DFT results

## (110) MnFePdNi surface [P4mm], 3.8 Å thin film
PW91 results
work function Φ: 4.35 eV

## Fe2CoCu [Pmmm]
EAM (force field) results
G_Hill: 40.47 GPa
isotropic Young's modulus in the Voigt–Reuss–Hill (VRH) scheme: 110.2 GPa

## PbS [P63mc], (11-20) surface, 4.1 Å film
revPBE results
E_surf: 0.20 J m-2

## Ti2Nb2CN3 [I4/mmm], tantalum substituting for niobium, 1 out of 8
PBEsol results
substitution energy: -0.03 eV

## silicon arsenide, freestanding sheet
PBEsol results
ionization potential (IP): 5.34 eV

## (110) MgZnO2 surface [P4/mmm], 6.4 Å thin film
PBEsol results
electron affinity (EA): 3.36 eV

## (110) CoNiSi surface [F-43m], 9.5 Å thin film
MACE-MPA-0 (machine-learned potential) results
E_surf: 1.53 J m-2

## (100) InGaSTe surface [Pmn21], 8.2 Å thin film
LDA results
electron affinity (EA): 5.00 eV

## GaSe, neutral Se vacancy in a sheet, under +2% of biaxial strain in its plane, 36-atom cell
r2SCAN results
computed largest spacing between adjacent energy levels near the Fermi level: 0.960 eV
computed energy separation between the highest filled and lowest empty states: 0.960 eV

## Ga4AsP3 [P-43m]
GW (G₀W₀@PBEsol) results
computed band gap E_g: 1.64 eV
observed: GaP0.75As0.25 (alloy, F-43m): band gap 2.12 eV (300 K, indirect, single-crystal epitaxial film, optical measurement)

## GdAgS2 [R3m]
PBE results
heat of formation: -1.13 eV per atom

## HgTeWO6 [P-421m]
PBE results
computed minimum direct band gap: 2.431 eV

## (11-20) Ru2Ni surface [P-3m1], 5.3 Å thin film
PBEsol results
density of electronic states g(E) within roughly 0.2 eV on either side of the Fermi level: 1.436 states/eV per atom

## HfAl4NbC6 [C2/m]
MACE-MPA-0 (machine-learned potential) results
G_Hill: 72.77 GPa
isotropic Young's modulus in the Voigt–Reuss–Hill (VRH) scheme: 191.2 GPa
maximum phonon frequency at Γ (simulation cell): 630.2 cm⁻¹
energy relative to the composition-weighted average of Hf5NbC6 and Al5NbC6 in their C2/m forms: 49.89 meV per atom
isotropic Poisson ratio (VRH): 0.314
speed of sound (longitudinal, polycrystalline): 6.828 km/s

## nickel monosilicide, slab model of the (100) surface, approximately 8 Å thick, with Al on the outermost Si sites
LDA results
density of electronic states g(E) within roughly 0.2 eV on either side of the Fermi level: 0.483 states/eV per atom

## Ga3AlAs4 [P-42m], iron substituting for gallium (site 2 of 2), (001)-oriented, in-plane biaxial strain of -1.2%, 1 of 12 sites doped
r2SCAN results
substitution energy: 1.64 eV

## Hf3SnO8 [Immm]
HSEsol results
computed largest spacing between adjacent energy levels near the Fermi level: 4.300 eV
computed energy separation between the highest filled and lowest empty states: 4.300 eV

## GaAsP2Se6 [R3], sheet, 1 layer
optB88-vdW results
electron affinity (EA): 4.48 eV

## W2Mo2S7Se [P3m1]
SevenNet-0+D3(BJ) (machine-learned potential) results
heat of formation: -0.99 eV per atom

## (010) Sn2SiGe3 surface [Cm], 6.3 Å thick hydrogen-passivated film
PBEsol results
centre-to-centre vertical distance between the film's highest and lowest atoms other than hydrogen: 4.188 Å
smallest separation between two non-hydrogen atoms: 2.392 Å

## In6SbAs4P [Cm], neutral antimony interstitial, 36-atom cell, chemical potentials of the pure elements
SevenNet-l3i5 (machine-learned potential) results
formation enthalpy: 2.13 eV

## Ga2TeSe [P3m1], freestanding sheet, 3-layer stack
PBE+D3(BJ) results
remark: doubtful
ionization potential (IP): 5.42 eV

## TiSiO4 [Pmc21], (010) surface, 15.3 Å film
SCAN results
remark: doubtful: it includes the strain energy of another functional's geometry
E_surf: 1.46 J m-2

## ScInAl2N4 [I-4], neutral scandium vacancy defect, 32-atom cell, chemical potentials of the pure elements
PET-OMat-S (machine-learned potential) results
formation enthalpy: 8.53 eV

## MnZn4Se5 [R3m], (11-20) surface, 4.1 Å film
r2SCAN results
electron affinity (EA): 3.63 eV

## (11-20) 3R-copper indium oxide surface, 6.7 Å thin film
PBE results
ionization potential (IP): 4.77 eV

## IrAgCuAl9 [P4mm], neutral iridium-on-aluminum antisite (next to 4 Ag and 8 Al), 24-atom supercell
PBEsol results
density of electronic states g(E) within roughly 0.4 eV on either side of the Fermi level: 0.346 states/eV per atom

## TiHfO4 [Pmn21]
PBE results
mass per unit volume: 4.230 g/cm^3
⟨d_NN⟩: 1.898 Å
lattice parameter a: 3.919 Å
unit-cell parameter b: 6.249 Å
lattice parameter c: 9.309 Å
mean Hf–neighbor distance (5 nearest neighbors): 2.017 Å
observed: TiHfO4 (Pbcn): density 7.21 g/cm³

## face-centered cubic titanium, neutral single vacancy, 27-atom supercell
PBEsol results
average outward movement of the atoms coordinating the defect site: 0.043 Å
maximum atomic displacement in the host lattice: 0.043 Å

## TiGeSi [F222]
PBE results
lattice parameter a: 4.940 Å
unit-cell parameter b: 8.462 Å
lattice parameter c: 8.705 Å
mass per unit volume: 5.424 g/cm^3
⟨d_NN⟩: 2.599 Å
shortest nearest-neighbor distance: 2.598 Å

## Sn4S5Se3 [P1]
HSE06 results
computed largest spacing between adjacent energy levels near the Fermi level: 1.382 eV
computed energy separation between the highest filled and lowest empty states: 1.382 eV
observed: SnS1.25Se0.75 (alloy, P-3m1): optical gap 1.71 eV (300 K, piezoreflectance)

## In4AlGa3Se4Te4, freestanding sheet
WC results
remark: doubtful: it includes the strain energy of another functional's geometry
E_mix (reference: InGaSeTe and InAlSeTe sheets of the same type): -1.750 meV per atom